Calculated properties

[PBE] Ba2SbI (P4/mmm), on the lattice of Pb2SbI: electronic density of states near the Fermi level (within about 0.2 eV) = 0.197 states/eV per atom, average Fermi velocity = 3.905 10⁵ m/s
[r2SCAN+rVV10] TiMoN2 (P-3m1): electronic density of states near the Fermi level (within about 0.2 eV) = 0.318 states/eV per atom
[SCAN] B2 IrAl, pressure: 2.5 GPa: electronic density of states near the Fermi level (within about 0.2 eV) = 0.208 states/eV per atom, average Fermi velocity = 4.770 10⁵ m/s
[PBE] rutile vanadium dioxide, (001) in-plane biaxial strain of -0.5% (remark: doubtful): electronic density of states near the Fermi level (within about 0.2 eV) = 0.897 states/eV per atom
[PBEsol] HfTiCSi (R3m): electronic density of states near the Fermi level (within about 0.2 eV) = 0.406 states/eV per atom, average Fermi velocity = 4.709 10⁵ m/s
[WC] Pt2CuPb intermetallic (Fm-3m), cell parameters taken from Pt2CuHg: electronic density of states near the Fermi level (within about 0.2 eV) = 0.478 states/eV per atom, average Fermi velocity = 7.730 10⁵ m/s
[r2SCAN] Si3C (R3m), pressure: 5 GPa: electronic density of states near the Fermi level (within about 0.2 eV) = 0.168 states/eV per atom, average Fermi velocity = 7.181 10⁵ m/s
[PBEsol] ordered In0.75Ga0.25P (I422): electronic density of states near the Fermi level (within about 0.2 eV) = 0.533 states/eV per atom
[r2SCAN] ordered Ta0.2Nb0.8N (Amm2), (001) in-plane biaxial strain of +1.5%: electronic density of states near the Fermi level (within about 0.2 eV) = 0.057 states/eV per atom, ΔE vs. the undeformed cell = 11.06 meV/atom, ⟨σ_∥⟩ (tension positive) = 10.84 GPa
[r2SCAN] SnSi3C2Ge2 (Pmm2), (001) in-plane biaxial strain of +2.4%: electronic density of states near the Fermi level (within about 0.2 eV) = 0.190 states/eV per atom, ⟨σ_∥⟩ (tension positive) = 1.640 GPa
[PBEsol] MnFePt2 intermetallic (P4/mmm) (remark: not the ground state): electronic density of states near the Fermi level (within about 0.2 eV) = 0.703 states/eV per atom, average Fermi velocity = 4.337 10⁵ m/s, spin polarization around the Fermi energy = -32.74 %, max. atomic spin moment m_s = 3.678 Bohr magnetons
[PBEsol] CuVOTe (P4/nmm): electronic density of states near the Fermi level (within about 0.2 eV) = 0.516 states/eV per atom, spin polarization around the Fermi energy = 73.36 %, max. atomic spin moment m_s = 2.009 Bohr magnetons
[PBEsol] Li2PbPSb (P4mm) (remark: doubtful): electronic density of states near the Fermi level (within about 0.2 eV) = 0.364 states/eV per atom
[PBEsol] SrAg4SbBi (R3m): electronic density of states near the Fermi level (within about 0.2 eV) = 0.192 states/eV per atom
[PBEsol] hafnium niobium oxide (Hf2NbO6) (P-3m1), uniaxial [0001] strain of -1.2% (remark: doubtful: the average over energy may be far from the value at the Fermi level itself, and can even change the other way): electronic density of states near the Fermi level (within about 0.2 eV) = 0.715 states/eV per atom
[PBE] AuAgPb3 intermetallic (C2), uniaxial [001] strain of -3%: electronic density of states near the Fermi level (within about 0.2 eV) = 0.427 states/eV per atom
[AM05] Au4InAg intermetallic (R3), (0001) in-plane biaxial strain of +1%: electronic density of states near the Fermi level (within about 0.2 eV) = 0.308 states/eV per atom
[LDA] FeB-type hafnium monosilicide, uniaxial [100] strain of -2%: electronic density of states near the Fermi level (within about 0.2 eV) = 0.231 states/eV per atom
[r2SCAN+rVV10] WTi3Si3Ge (Pm), (001) in-plane biaxial strain of +1.2%: electronic density of states near the Fermi level (within about 0.2 eV) = 0.498 states/eV per atom
[PBEsol] RuPdZn2 intermetallic (Pmm2), ε_biax = +1% in the (010) plane, all other strains zero: electronic density of states near the Fermi level (within about 0.2 eV) = 0.727 states/eV per atom, average Fermi velocity = 3.572 10⁵ m/s
[WC] fluorite-type cobalt disilicide (Fm-3m), (001) in-plane biaxial strain of +2.4%: electronic density of states near the Fermi level (within about 0.2 eV) = 0.362 states/eV per atom, average Fermi velocity = 7.081 10⁵ m/s
[PBE] tungsten vanadium sulfide (WVS4) (P-6m2), uniaxial [1-100] strain of +0.5%: electronic density of states near the Fermi level (within about 0.2 eV) = 0.277 states/eV per atom, spin polarization around the Fermi energy = -42.70 %, max. atomic spin moment m_s = 0.810 Bohr magnetons
[PBEsol] hafnium titanium niobium nitride (HfTi2NbN4) (P2/m): electronic density of states near the Fermi level (within about 0.2 eV) = 0.430 states/eV per atom
[PBEsol] palladium indium antimonide (Pd2InSb) (Pmma): electronic density of states near the Fermi level (within about 0.2 eV) = 0.457 states/eV per atom
[PBE] RhCo4Ni intermetallic (P3m1), pressure: 6 GPa: electronic density of states near the Fermi level (within about 0.2 eV) = 1.197 states/eV per atom, spin polarization around the Fermi energy = -46.33 %, max. atomic spin moment m_s = 1.691 Bohr magnetons
[LAK] Ba2CuTeSe6 (I4/m): electronic density of states near the Fermi level (within about 0.2 eV) = 0.223 states/eV per atom
[LDA (VWN)] bcc indium, initial space group I4/mmm: electronic density of states near the Fermi level (within about 0.2 eV) = 0.473 states/eV per atom, average Fermi velocity = 14.32 10⁵ m/s
[SCAN] LaTi2SbO6 (Cm), at 4 GPa: electronic density of states near the Fermi level (within about 0.2 eV) = 0.113 states/eV per atom
[PBEsol] AgCd intermetallic (Pm-3m): electronic density of states near the Fermi level (within about 0.2 eV) = 0.245 states/eV per atom, average Fermi velocity = 15.43 10⁵ m/s, Drude plasma energy ħω_p averaged over directions = 9.359 eV, directionally averaged resistivity–mean free path product = 8.817 10⁻¹⁶ Ω m²
[LDA] calcite-type iron borate (R-3c), ferromagnetic: electronic density of states near the Fermi level (within about 0.2 eV) = 0.881 states/eV per atom, spin polarization around the Fermi energy = -45.28 %, max. atomic spin moment m_s = 3.559 Bohr magnetons; vs expt.: FeBO3 (R-3c): ordered moment 4.7 μB (for Fe, at 77 K)
[LDA] BiRuO3 (R3m): electronic density of states near the Fermi level (within about 0.2 eV) = 0.660 states/eV per atom
[PBE] PtPdNi4 intermetallic (R-3m): electronic density of states near the Fermi level (within about 0.2 eV) = 1.683 states/eV per atom, spin polarization around the Fermi energy = -41.04 %, max. atomic spin moment m_s = 0.605 Bohr magnetons